{"formula": "rhombohedral InNaTe2", "sg": "No. 166", "xc": "vdW-DF2", "bulk modulus [GPa]": 22}
{"formula": "inverse Heusler SnRuMn2", "xc": "SCAN", "formation enthalpy [eV per atom]": -0.09}
{"formula": "beta-tin", "sg": "No. 141", "case": "-3.6% uniaxial strain parallel to [100]", "xc": "hybrid DFT (HSE06)", "computed band-gap energy [eV]": 0.00, "lab value": "unstrained Sn (I41/amd): band gap 0 eV (a metal, no gap)"}
{"formula": "orthorhombic ZnNaCl3", "sg": "No. 36", "xc": "r2SCAN+D3(BJ)", "cell volume per atom [Å³ per atom]": 24.1}
{"formula": "tetragonal Sr4PBiO", "sg": "No. 107", "xc": "r2SCAN+D3(BJ)", "mean high-frequency relative permittivity": 7.167, "long-wavelength index of refraction (isotropic average)": 2.677}
{"formula": "tetragonal KRb2CsS2", "sg": "No. 115", "case": "+1.2% uniaxial strain parallel to [100]", "xc": "DFT (r2SCAN)", "softest optical mode frequency at q = 0 (negative if unstable) [cm⁻¹]": 46.55, "mean high-frequency relative permittivity": 3.052, "long-wavelength index of refraction (isotropic average)": 1.747}
{"formula": "monoclinic AlCa2SbO6", "sg": "No. 12", "xc": "HLE17", "remark": "doubtful", "orientationally averaged effective hole mass (harmonic average) [m_e]": 1.825}
{"formula": "tetragonal Fe8B3C", "sg": "No. 89", "xc": "OFR2", "formation enthalpy [eV per atom]": -0.15}